1. HfTi2Zn2Al2 in C2/m: rMS-RPBEl calculated energy gap 0.00 eV
2. B5AlN4P2 in R3, -1% biaxial strain in the (0001) plane: HSE06 hybrid DFT electron effective mass m* 0.64 m0
3. CrHfF6 in I4/mmm: PBEsol+DMFT maximum long-time d-shell magnetic moment in the paramagnetic phase 3.924 μB, maximum equal-time d-shell moment 3.947 μB
4. TiFePb in Cmcm: r2SCAN meta-GGA DOS within ~0.4 eV of E_F 0.827 states/eV per atom, largest local magnetic moment (spin contribution) 2.408 μB
5. SnWS3Se in C2/m: DFT-LDA (remark: doubtful: it includes the strain energy of another functional's geometry) formation energy -0.43 eV atom⁻¹
6. Fe7Pt in I4/mmm: DFT (PBEsol) DOS within ~0.2 eV of E_F 0.750 states/eV per atom, DOS spin polarization near E_F -8.75 %, shear modulus (VRH average) 88.78 GPa, aggregate Young's modulus Y (VRH) 231.3 GPa, elastic tensor component C11 324.8 GPa, elastic tensor component C12 92.87 GPa
7. InGa2 in I4/mmm, using the InSn2 cell parameters: r2SCAN meta-GGA elastic tensor component C44 -8.35 GPa
8. CdPb3Se2Te2 in R3m: PET-MAD-S 1.6 (machine-learned potential) (remark: without LO-TO splitting) highest phonon wavenumber at q = 0 (without LO–TO splitting) 146 1/cm
9. TiZr3SSe7 in P3m1, (0001)-plane biaxial strain: +3.6%: r²SCAN+D3(BJ) calculated energy gap 0.23 eV
10. MgTiPt6 in P4/mmm: PET-OMat-S (machine-learned potential) lowest optical-branch frequency at the BZ center (negative for an imaginary mode) 85.06 1/cm
11. NaAgH2S2 in Pm: DFT-LDA (remark: doubtful: it includes the strain energy of another functional's geometry) formation energy -0.44 eV atom⁻¹
12. ZrTl2 in I41/amd: r2SCAN meta-GGA DOS within ~0.4 eV of E_F 0.427 states/eV per atom
13. CaAgBi in P63mc: r²SCANh calculated minimum direct energy gap 0.400 eV
14. Ru4FeGa5 in P4/mmm: r2SCAN meta-GGA (remark: doubtful) magnetization M 0.26 μB per atom
15. Zn2GaSn in Pmma: DFT-LDA (remark: doubtful: it includes the strain energy of another functional's geometry) formation energy 0.10 eV atom⁻¹
16. InCrO2 in C2/m, +1.5% equibiaxial strain in (010), other strain components zero: r2SCAN meta-GGA DOS within ~0.4 eV of E_F 0.062 states/eV per atom, largest local magnetic moment (spin contribution) 2.839 μB, strain-induced change in total energy 6.513 meV per atom, mean in-plane stress σ_∥ (positive = tensile) 5.613 GPa
17. YCo2Al2 in I4/mmm: HSE06 hybrid DFT calculated energy gap 0.00 eV
18. Ti12Cu3Ni in I4/mmm: r²SCAN+rVV10 atomic volume 15.4 Å³/atom
19. TiCu3Al8 in C222, at 12 GPa: DFT (PBEsol) atomic volume 14.1 Å³/atom
20. HgZn3Se3Te in Imm2: DFT (PBEsol) (remark: doubtful: the gap is so narrow that the bands may be crossed or inverted) calculated minimum direct energy gap 0.069 eV
21. FePt2Ni in P4/mmm, +1.5% biaxial strain in the (001) plane: r²SCAN+SOC DOS within ~0.2 eV of E_F 0.616 states/eV per atom, largest local magnetic moment (spin contribution) 3.442 μB, highest atom-resolved orbital moment m_L in absolute value 0.076 μB
22. Co3FePdNi3 in P4mm: MACE-MPA-0 (machine-learned potential) elastic tensor component C44 131.7 GPa, ν (Hill average) 0.280, longitudinal acoustic velocity (polycrystalline average) 6.068 km/s, polycrystalline shear wave velocity 3.353 km/s, Debye temperature from elastic constants 489.5 K
23. La4PTe2S in P2/m: DFT-LDA DOS within ~0.2 eV of E_F 0.475 states/eV per atom
24. NbTaTi2O8 in C222: DFT-LDA magnetization M 0.10 μB per atom
25. CdSnBe2Te4 in C2: HSE06 hybrid DFT calculated minimum direct energy gap 1.348 eV, harmonic average of the effective mass of holes over crystal directions 0.333 m0, median optical excitation energy 3.581 eV
26. Li3VS3Te in R3m: r2SCAN meta-GGA formation energy -1.15 eV atom⁻¹
27. MnPt2Co in I4/mmm: r2SCAN meta-GGA (remark: not the ground state) DOS within ~0.2 eV of E_F 0.587 states/eV per atom, average Fermi velocity 4.593 10⁵ m/s, DOS spin polarization near E_F -26.13 %, largest local magnetic moment (spin contribution) 3.799 μB
28. Ge6SiC in P3m1, (0001)-plane biaxial strain: -2.4%: TPSS calculated energy gap 0.00 eV
29. Sn3As4 in P-43m, under 2 GPa pressure: HSE06 hybrid DFT calculated energy gap 1.07 eV
30. LuScC3N6 in Cm: r2SCAN meta-GGA ρ_calc 4.444 g cm⁻³, mean nearest-neighbour (NN) spacing 1.408 Å, unit cell dimension a 13.83 Å, unit-cell parameter b 3.605 Å, lattice parameter c 5.123 Å, β angle of the conventional unit cell 95.67 degrees
31. AuLiS in Cmcm: PET-OMAD-S (machine-learned potential) atomic volume 18.9 Å³/atom [measured: AuLiS (Fddd): volume = 18.69 Å³/atom (153 K, diffraction)]
32. Ti3Ni3PtSb4 in Cm: r2SCAN meta-GGA atomic volume 19.0 Å³/atom